Computed values

tin silicide (Sn3Si2) (No. 141) was studied in DFT-PBEsol, where its atomic volume equals 28 A^3/atom.

AlB2N3 (No. 36) was studied in DFT-PBEsol, where its atomic volume equals 7 A^3/atom.

Within DFT (r2SCAN), barium vanadium nitride (BaVN3) (No. 63) (at 8 GPa) is found to have an atomic volume of 15 A^3/atom.

strontium copper silicide (SrCuSi3) (No. 107) was studied in hybrid DFT (HSE06), where its atomic volume equals 18 A^3/atom.

SnGe5N8 (No. 216) ((001)-plane biaxial strain: +0.8%) was studied in BEEF-vdW, where its atomic volume equals 11 A^3/atom.

barium zinc oxide (Ba3ZnO) (No. 221) was studied in rMS-RPBEl, where its atomic volume equals 33 A^3/atom.

Within Stillinger-Weber (force field), zinc mercury sulfide (Zn2HgS3) (No. 24) is found to have an atomic volume of 20 A^3/atom.

Within DFT-PBEsol, CaSrSeTe (No. 160) is found to have an atomic volume of 31 A^3/atom.

Within WC, potassium scandium bismuth oxide (KSc2BiO6) (No. 146) (at 8 GPa) is found to have an atomic volume of 13 A^3/atom.

Within DFT (r2SCAN), BeCu2SiTe4 (No. 121) is found to have an atomic volume of 25 A^3/atom.

Experimentally, Fe3Pt (Pm-3m) has a volume of 14.49 Å³/atom (diffraction). Within EAM (force field), L12-ordered Fe3Pt is found to have an atomic volume of 12 A^3/atom.

Within DFT (r2SCAN), potassium gallium sulfide (KGaS2) (No. 15) is found to have an atomic volume of 27 A^3/atom.

In the lab, NiMn (Pm-3m) shows a volume of 13.23 Å³/atom (diffraction). beta-NiMn was studied in MEAM (force field), where its atomic volume equals 12 A^3/atom.

Within GFN1-xTB (tight binding), In5AlP6 (P-4m2) is found to have an atomic volume of 26 A^3/atom.

Hf4C2SiSn (No. 187) was studied in DFT-PBEsol, where its atomic volume equals 16 A^3/atom.

Within DFT (LDA), MgCd2HgTe4 (P-42m) (at 1 GPa) is found to have an atomic volume of 33 A^3/atom.

Measurements on SrAl2O4 (P21) find a volume of 13.71 Å³/atom (diffraction). Within SevenNet-0 (machine-learned potential), strontium aluminum oxide (SrAl2O4) (No. 62) is found to have an atomic volume of 10 A^3/atom.

Within LAK, gold vanadium telluride (Au3VTe4) (No. 215) is found to have an atomic volume of 32 A^3/atom.

Ga3Al2PAs4 (No. 160) was studied in GFN1-xTB (tight binding), where its atomic volume equals 23 A^3/atom.

LaGdGa2Al6 (Amm2) was studied in DFT-PBEsol, where its atomic volume equals 20 A^3/atom.

Within Hartree-Fock, lithium scandium nickel silicide (LiScNiSi) (No. 216) ((001)-plane biaxial strain: +2.4%) is found to have an atomic volume of 15 A^3/atom.

Sn2SeS (No. 12) was studied in hybrid DFT (HSE06), where its atomic volume equals 26 A^3/atom.

Within PET-OMat-S (machine-learned potential), intermetallic V5Ni (No. 65) is found to have an atomic volume of 13 A^3/atom.

Within vdW-DF-cx, Cu3AsTe4 (No. 121) is found to have an atomic volume of 26 A^3/atom.

Within TM, Ti3Mo2Pt (P4/mmm) is found to have an atomic volume of 16 A^3/atom.

Within rVV10, Al4TeSe2S (Pm) is found to have an atomic volume of 27 A^3/atom.

Within r²SCAN+SOC, nickel aluminum germanide (NiAlGe) (No. 216) is found to have an atomic volume of 15 A^3/atom.

Within CHGNet 0.3.0 (machine-learned potential), MgMn3Se2Te2 (No. 156) (at 8 GPa) is found to have an atomic volume of 21 A^3/atom.

Within HISS, intermetallic Ta3NbW2 (No. 123) is found to have an atomic volume of 17 A^3/atom.

LaRu2Si2N (I4/mmm) (+3% uniaxial strain along [110]) was studied in DFT (LDA), where its atomic volume equals 16 A^3/atom.

Li4NCl (No. 166) ((0001)-plane biaxial strain: -0.5%) was studied in rev-vdW-DF2, where its atomic volume equals 13 A^3/atom.

Hf2NbAl (P4/mmm) was studied in SCAN+rVV10, where its atomic volume equals 19 A^3/atom.